Simulation summary

crystal	symmetry	case	method	remark	volume [Å³/atom]	expt.
ZnHgCd2Te4	Cm	-	DFT (PBEsol)	-	33	-
MgHfNi4	F-43m	-1.2% biaxial strain in the (001) plane	OFR2	-	13	-
HfV2SnS8	P2/m	-	HSE06+D3(BJ)	doubtful: the cell isn't fully relaxed	19	-
Nb2Sn3Ge	Fdd2	+2.4% uniaxial strain along [001]	DFT (r2SCAN)	-	22	-
Sn2Te3	R-3m	-	DFT (LDA)	-	30	-
AlHg2AuSe4	I-42m	-	PET-OMat-S (machine-learned potential)	-	28	-
AuLaO2	Pnnm	+0.5% biaxial strain in the (010) plane	DFT (PBEsol)	-	17	-
BiPd5	Cmme	-	DFT (PBEsol)	-	16	-
ordered PdSe0.875S0.125	P1	at 1.5 GPa	DFT (r2SCAN)	-	19	-
SnZnTi6	P4/mmm	-0.75% biaxial strain in the (001) plane	DFT (r2SCAN)	-	17	-
Cd5SSeTe3	Cm	+3% biaxial strain in the (001) plane	DFT (r2SCAN)	-	32	-
Pb4Sc5	C2/m	-	GAM	-	25	-
Os3Mo	Pmmn	+1.5% biaxial strain in the (100) plane	hybrid DFT (HSE06)	-	14	-
Hf2WSi2C5	R3m	-	PET-OMAD-S (machine-learned potential)	-	13	-
Bi2PbS4	R-3m	-	r²SCAN+rVV10	-	26	Bi2PbS4 (Pnma): volume 25.03 Å³/atom (diffraction)
C6H14N8NiO2	P21/c	at 4 GPa	r²SCAN+rVV10	-	7	C6H14N8NiO2 (P21/c) at ambient pressure: volume 8.97 Å³/atom (100 K, diffraction)
Co5Pd	P-3m1	-	PET-OMat-S (machine-learned potential)	-	12	-
RuCoBr6	C2/m	-	r²SCAN+rVV10	-	26	-
Li2SiWO6	R3	-	DFT (r2SCAN)	-	10	-
AuFeHfSi2	I-4m2	-	DFT (r2SCAN)	-	15	-
InZrNbC	P-3m1	-	DFT (PBEsol)	-	17	-
LuLi4	I4/m	-	r²SCAN+rVV10	-	22	-
Y8Te3	R-3m	at 4 GPa	PET-MAD-S 1.6 (machine-learned potential)	-	30	-
V2Sb	I4/mmm	-	DFT (PBEsol)	-	15	-